DFT results

Calculations on Zr2CSn MAX phase (space group #194) with PET-MAD-S 1.6 (machine-learned potential) yield a volume of 18.2 Å³ per atom. With PET-OMAD-S (machine-learned potential), we obtain for GaAlN2 (space group Pmn21) a volume of 10.9 Å³ per atom. With PET-OMat-S (machine-learned potential), we obtain for tetragonal ZrGeO4 (space group #119) a volume of 12.8 Å³ per atom. When ZrGeO4 (I41/a) is measured, the volume is 10.41 Å³/atom (diffraction). With DFT (PBEsol), we obtain for monoclinic ZnSnO2 (space group #6) (P = 4 GPa) (remark: doubtful: the gap is so narrow that the bands may be crossed or inverted) a computed smallest direct gap of 0.489 eV. Calculations on Rb2FCl (space group Pma2) with DFT (PBE) yield a mean electron mass of 0.49 electron masses. With PBE+D3, we obtain for rhombohedral NaAgClBr (space group #160) (+3% equibiaxial strain in (0001), other strain components zero) an energy relative to the unstrained cell of 8.069 meV/atom and a mean in-plane stress, positive in tension of 1.681 GPa. Calculations on monoclinic Pt5Te4 (space group #14) with PET-OMAD-S (machine-learned potential) yield a shear modulus (Hill average) of 34.86 GPa, a Young's modulus (Hill average) of 95.80 GPa, a Poisson's ratio (Hill average) of 0.374, a longitudinal speed of sound in a polycrystal of 3.687 km/s, a transverse speed of sound in a polycrystal of 1.653 km/s and an elastic Debye temperature of 199.7 K. With DFT (PBEsol), we obtain for TaWTi2Si4 (space group Pmm2) (+2% biaxial strain in the (100) plane) a longest distance from Ti to its first shell of neighbours of 2.923 Å and a strain normal to the (100) plane of -2.738 %.